With r2SCAN+U, we obtain for Sr2CuO3 in #71 a max. atomic moment of 0.53 μB, a spontaneous magnetization of 0.00 T and a lowest energy among non-FM spin configurations, referenced to FM of -175 meV per magnetic atom. Measurements on it find an ordered moment of 0.06 μB (orthorhombic chain cuprate, single crystal, for Cu, muon spin rotation and neutron diffraction).

Calculations on the (133) surface of Pr3OsSi in Fmmm with r2SCAN yield a surface energy of 0.91 J/m^2.

Calculations on the (10-14) surface plane of ordered Ta0.5Nb0.5C in #166 with r2SCAN yield a vacuum work function of 3.62 eV.

With r2SCAN+U, we obtain for GeV2O6 in P-1 a mass per unit volume of 4.83 g cm⁻³ and a decomposition energy ΔE_d (compound minus competing phases) of 58 meV atom⁻¹.

With r2SCAN, we obtain for rock-salt NiH a mass per unit volume of 7.96 g cm⁻³, a decomposition energy ΔE_d (compound minus competing phases) of 6 meV atom⁻¹, an energy of cohesion of 3.50 eV per atom and a D(E_F) of 0.37 per eV per atom.

With vdW-DF-cx, we obtain for In7Te in Fm-3m a mass per unit volume of 7.12 g cm⁻³, a decomposition energy ΔE_d (compound minus competing phases) of 41 meV atom⁻¹ and a D(E_F) of 0.39 per eV per atom.

With GW (G0W0@HSE06), we obtain for Mg2ZnTe3 in Cc a theoretical band-gap energy of 3.63 eV.

Calculations on ZnIn2SnP4 in #121 with r2SCAN yield an average volume per atom of 24.2 Å^3/atom.

Calculations on RbNiAs in #12 with r2SCAN yield a mass per unit volume of 4.36 g cm⁻³, a decomposition energy ΔE_d (compound minus competing phases) of 6 meV atom⁻¹, an energy of cohesion of 3.18 eV per atom and a D(E_F) of 0.41 per eV per atom.

With r2SCAN, we obtain for the (11-24) surface plane of SrPd2In in #194 a surface energy of 0.91 J/m^2.

Calculations on Cs2LiVO4 in #36 with HSE06 yield a theoretical minimum direct band gap of 5.70 eV and a theoretical energy gap including spin-orbit interaction of 5.63 eV. In the lab, it shows a band gap of 3.7 eV (orthorhombic Cmc21, powder, UV-vis-NIR diffuse reflectance).

With r2SCAN, we obtain for Co5Ge3 in C2/c a mass per unit volume of 8.76 g cm⁻³, a decomposition energy ΔE_d (compound minus competing phases) of 77 meV atom⁻¹, an energy of cohesion of 4.41 eV per atom and a D(E_F) of 0.36 per eV per atom.

Calculations on YAlTeO6 in #163 with r2SCAN+rVV10 yield a net magnetic moment μ of 0.00 Bohr magnetons per atom.

Calculations on TiWP2 in Imm2 with r2SCAN yield an average discharge voltage to a 0.05 V cutoff vs. Li metal of 0.63 V, a Li storage capacity down to 0.05 V of 445 mAh/g and a volume expansion on discharge to 0.05 V vs. Li metal of 123 %.

With r2SCAN, we obtain for RbBaCoH6 in F-43m an enthalpy of formation of -0.45 eV per atom.

Calculations on CoSeO4·5H2O in #2 with r2SCAN+U yield a modulus of rigidity (G) of 16 GPa and an elastic modulus (E) of 42 GPa.